First-principles data

Formula	Space group	System	Method	Remark	Result	measured
In6TeSSe4	Cm, monoclinic	-1.2% biaxial strain in the (001) plane	PBE+D3(BJ)	-	lattice constant a 11.73 Å; lattice constant b 4.104 Å; lattice constant c 14.02 Å; density 6.114 g/cm³; mean distance to the nearest neighbour 2.678 Å; shortest distance from S to its first shell of neighbours 2.580 Å	-
rutile GeO2	P42/mnm	-	WC	-	volume 9.7 Å³/atom	volume = 9.23 Å³/atom (diffraction)
SrPbTi2O6	Pmm2, orthorhombic	-	GW (G0W0 from PBE)	-	calculated smallest direct gap 3.936 eV	-
GeIn2S2Te2	I-4m2, tetragonal	on the lattice of GeSc2S2Te2	PBEsol	-	mean distance to the nearest neighbour 2.675 Å; mean distance from the In site to its 6 nearest neighbours 2.811 Å	-
YRu2RhSi2	Cmmm, orthorhombic	+3.38% shear strain between [100] and [001]	PBEsol	-	mean distance to the nearest neighbour 2.501 Å; shortest distance from Si to its first shell of neighbours 2.363 Å; longest distance from Si to its first shell of neighbours 2.433 Å	-
CoNiSi4	I41/amd, tetragonal	+1.6% uniaxial strain along [110]	GFN1-xTB (tight binding)	-	energy relative to the unstrained cell 0.874 meV/atom; uniaxial stress, positive in tension 1.424 GPa	-
Pb2ZrTiO6	Pmm2, orthorhombic	-	MACE-MPA-0 (machine-learned potential)	doubtful: it relaxed to a cell whose proportions differ from the given one's by over 8%	bulk modulus 63 GPa	PbZr0.5Ti0.5O3 (alloy): bulk modulus = 76 GPa (ceramic, sample possibly porous)
delafossite LaCuO2	R-3m	-	PBE	-	calculated smallest direct gap 2.554 eV	-
YVCoAu	Amm2	at 5 GPa	PBE	-	volume 18.1 Å³/atom	-
HfTi2Ni2Si3	Pm, monoclinic	+1% biaxial strain in the (001) plane	PET-OMat-S (machine-learned potential)	-	energy relative to the unstrained cell 1.313 meV/atom; mean in-plane stress, positive in tension 1.402 GPa	-
MgSnS2	P-6m2, hexagonal	-	rev-vdW-DF2	-	volume 29.3 Å³/atom	-
Ni3Sn3Bi	Cm, monoclinic	-	PBEsol	-	density of states within about 0.2 eV of the Fermi level 0.495 states/eV per atom	-
Ba4Bi3	I-43d, cubic	+1.5% biaxial strain in the (111) plane	CHGNet 0.3.0 (machine-learned potential)	-	energy relative to the unstrained cell 1.223 meV/atom; mean in-plane stress, positive in tension 0.265 GPa	-
SnCuO2	-	2D form, -1.2% uniaxial strain in its plane, at right angles to a shortest lattice vector	PBE+D3(BJ)	doubtful	density of states within about 0.2 eV of the Fermi level 0.238 states/eV per atom; energy relative to the unstrained cell 0.986 meV/atom	-
Pb3Ti2SnO9	Cm, monoclinic	-	r²SCAN+rVV10	-	hole mass (harmonic mean over directions) 0.658 m_e	-
Bi2Te3	R-3m, rhombohedral	-	rev-vdW-DF2	-	volume 36.0 Å³/atom	volume = 33.87 Å³/atom (diffraction)
CoFeSe2	P-4m2, tetragonal	-	PBE	-	mean Fermi velocity 3.465 10⁵ m/s	-
Sc3In2AlN6	C2/m, monoclinic	-1.5% biaxial strain in the (001) plane	PET-OMat-S (machine-learned potential)	-	volume 11.3 Å³/atom	-
Na2NF	P-6m2, hexagonal	at 5 GPa	PBEsol	-	density of states within about 0.2 eV of the Fermi level 0.253 states/eV per atom	-
rutile HfO2	-	+3% uniaxial strain along [110], other dimensions held	GW (G0W0 from LDA)	-	calculated smallest direct gap 5.755 eV	unstrained HfO2 (phase not stated): smallest direct gap = 5.9 eV
BiAsSe2Te	-	2D form, +2% biaxial strain in its plane	PBE	-	energy relative to the unstrained cell 5.517 meV/atom; mean in-plane stress, positive in tension 1.585 N/m	-
Zr3Nb2O10	C2/m, monoclinic	-2.4% uniaxial strain along [100], other dimensions held	PBEsol	-	calculated band gap 0.00 eV	-
Ag3Au3Sn2	P-6m2, hexagonal	-	PBEsol	-	density of states within about 0.2 eV of the Fermi level 0.266 states/eV per atom	-
Al3GaN4	Pm-3m, cubic	at 6 GPa	PET-OMat-S (machine-learned potential)	-	lowest optical phonon at the zone centre (negative if imaginary) 214.3 cm⁻¹	-